Calculated properties

crystal  symmetry  system  experiment  theory  volume [Å³/atom]
Lu4InGaN2  P-6m2  -  -  PBEsol  18.2
NiAs-type TiTe  P63/mmc  at 1.5 GPa  TiTe (P63/mmc) at ambient pressure: volume 20.34 Å³/atom (diffraction)  HSE06  20.3